{"compound": "4H-SiC", "space_group": "P63mc", "system": "-2% uniaxial strain along [0001]", "method": "MEAM (force field)", "E_strain [meV per atom]": 7.522, "longitudinal stress in uniaxial tension (+) or compression (−) [GPa]": -11.63}
{"compound": "SnSi3", "space_group": "P-3m1", "method": "DFT (PBE)", "calculated density [g/cm³]": 3.521, "mean nearest-neighbour distance [Å]": 2.434, "cell parameter a [Å]": 4.052, "c lattice constant [Å]": 13.47, "average distance from the Sn site to its 4 nearest neighbors [Å]": 2.567}
{"compound": "CaCu5-type LaCu5", "method": "DFT (PBEsol)", "calculated density [g/cm³]": 8.384, "mean nearest-neighbour distance [Å]": 2.570, "cell parameter a [Å]": 5.083, "c lattice constant [Å]": 4.043, "avg. 1NN shell distance (Cu site) [Å]": 2.512, "lab value": "a = 5.18, c = 4.13 Å (D2d)"}
{"compound": "Heusler Ni2MnSb", "space_group": "Fm-3m", "method": "WC", "average volume per atom [Å³ per atom]": 13.3, "lab value": "volume 13.50 Å³/atom (diffraction)"}
{"compound": "TaVN2", "space_group": "Imm2", "system": "uniaxial strain ε = -1.5% along [010]", "method": "DFT (PBEsol)", "average volume per atom [Å³ per atom]": 9.5}
{"compound": "MgZn2Te3", "space_group": "Imm2", "method": "PET-OMAD-S (machine-learned potential)", "average volume per atom [Å³ per atom]": 29.7}
{"compound": "InGaN2", "space_group": "P-4m2", "system": "uniaxial strain ε = +1% along [110]", "method": "PBE+D4", "computed Eg^dir [eV]": 0.273, "lab value": "In0.5Ga0.5N (alloy, wurtzite, P63mc): band gap 1.75 eV (film, 295 K, optical absorption)"}
{"compound": "half-Heusler TaFeSb", "space_group": "F-43m", "method": "DFT (r2SCAN)", "wavenumber of the lowest-lying optical phonon at the Brillouin zone centre (negative if imaginary) [cm-1]": 181.2}
{"compound": "Hg2SnSe2Te", "space_group": "P3m1", "system": "pressurized to 1.5 GPa", "method": "DFT (PBEsol)", "average volume per atom [Å³ per atom]": 24.8}
{"compound": "MgGeO2", "space_group": "Cm", "method": "rev-vdW-DF2", "conduction-band effective mass [m_0]": 0.84}
{"compound": "Sc2In3AlN6", "space_group": "Pm", "system": "[100] axis strained by +2%, remaining dimensions unchanged", "method": "DFT (PBEsol)", "computed energy band gap [eV]": 1.60}
{"compound": "GaAl6P7", "space_group": "Cm", "method": "DFT (PBEsol)", "ΔEf [eV/atom]": -0.55}
{"compound": "Li4SrSe2I2", "space_group": "P4/mmm", "method": "HSE06@PBE", "computed Eg^dir [eV]": 3.093}
{"compound": "Sr2SnTiO6", "space_group": "P4/mmm", "method": "DFT (PBE)", "computed Eg^dir [eV]": 2.333}
{"compound": "cubic perovskite cesium trichlorocuprate(II)", "method": "PBE+D3", "ΔEf [eV/atom]": -1.23}
{"compound": "InBP2", "space_group": "R3m", "system": "ε_biax = -2% in the (0001) plane", "method": "PET-MAD-S 1.6 (machine-learned potential)", "average volume per atom [Å³ per atom]": 17.6}
{"compound": "Ga5PAs4", "space_group": "Cm", "method": "PBEsol+D3(BJ)", "computed Eg^dir [eV]": 0.791, "lab value": "Ga5PAs4 (alloy, F-43m): band gap 1.62 eV (300 K)"}
{"compound": "BeZnS2", "space_group": "R3m", "system": "+2% biaxial strain in the (0001) plane", "method": "HSE06+D3(BJ)", "computed energy band gap [eV]": 4.02}
{"compound": "wurtzite gallium(III) antimonide", "system": "uniaxial strain ε = -2.4% along [11-20]", "method": "DFT (PBEsol)", "wavenumber of the lowest-lying optical phonon at the Brillouin zone centre (negative if imaginary) [cm-1]": 34.90}
{"compound": "BaAuInAs2", "space_group": "P3m1", "system": "uniaxial strain ε = -1.5% along [0001]", "method": "DFT (PBEsol)", "remark": "without LO-TO splitting", "highest phonon wavenumber at q = 0 (without LO–TO splitting) [cm-1]": 203}
{"compound": "NbW3", "space_group": "P2/m", "method": "DFT (PBE)", "average distance from the Nb site to its 8 nearest neighbors [Å]": 2.782}
{"compound": "CoNiIn2", "space_group": "P4/mmm", "system": "-1.6% biaxial strain in the (001) plane", "method": "DFT (PBEsol)", "average volume per atom [Å³ per atom]": 14.7}
{"compound": "MnFePtNi", "space_group": "Pmmm", "system": "uniaxial strain ε = +3% along [001]", "method": "DFT (PBEsol)", "density of states within about 0.4 eV of the Fermi energy [states/eV per atom]": 0.908, "largest local magnetic moment (spin contribution) [μ_B]": 3.117, "E_strain [meV per atom]": 6.948, "longitudinal stress in uniaxial tension (+) or compression (−) [GPa]": 6.335}
{"compound": "half-Heusler NbCoSn", "system": "ε_biax = -1.5% in the (001) plane", "method": "DFT (PBEsol)", "remark": "doubtful", "static dielectric constant ε0": 34.8}
{"compound": "In2AlSb3", "space_group": "C222_1", "method": "DFT (LDA)", "remark": "doubtful: it includes the strain energy of another functional's geometry", "total-energy difference E − E(ordered I-4m2) [meV per atom]": -4.838}
{"compound": "Sc2In2Al3N7", "space_group": "Cm", "system": "ε_biax = -2.25% in the (001) plane", "method": "DFT (PBEsol)", "cell parameter a [Å]": 9.452, "unit-cell edge length b [Å]": 4.330, "c lattice constant [Å]": 7.038, "calculated density [g/cm³]": 5.822, "mean nearest-neighbour distance [Å]": 2.034, "shortest bond length from In to its first coordination sphere [Å]": 2.167}
{"compound": "Ti2TaNbRu4", "space_group": "P4/mmm", "system": "uniaxial strain ε = +1% along [110]", "method": "PET-OMAD-S (machine-learned potential)", "average volume per atom [Å³ per atom]": 14.9}
{"compound": "SnHfO3", "space_group": "R-3", "system": "-1.5% biaxial strain in the (0001) plane", "method": "hybrid DFT (HSE06)", "computed Eg^dir [eV]": 4.016}
{"compound": "FeIr2Ni", "space_group": "P4/mmm", "method": "revPBE", "remark": "not the ground state", "net magnetization [μB per atom]": 0.86}
{"compound": "In3GaTe2S2", "space_group": "P3m1", "system": "+1.5% biaxial strain parallel to (0001), zero out-of-plane strain", "method": "r²SCAN+D3(BJ)", "computed Eg^dir [eV]": 0.741}
{"compound": "Pb2SnTi3O9", "space_group": "P-3m1", "method": "DFT (r2SCAN)", "average volume per atom [Å³ per atom]": 12.1}
{"compound": "TaWAs2Cl2", "space_group": "P-6m2", "system": "pressurized to 2 GPa", "method": "r²SCAN+D3(BJ)", "density of states within about 0.2 eV of the Fermi energy [states/eV per atom]": 0.509}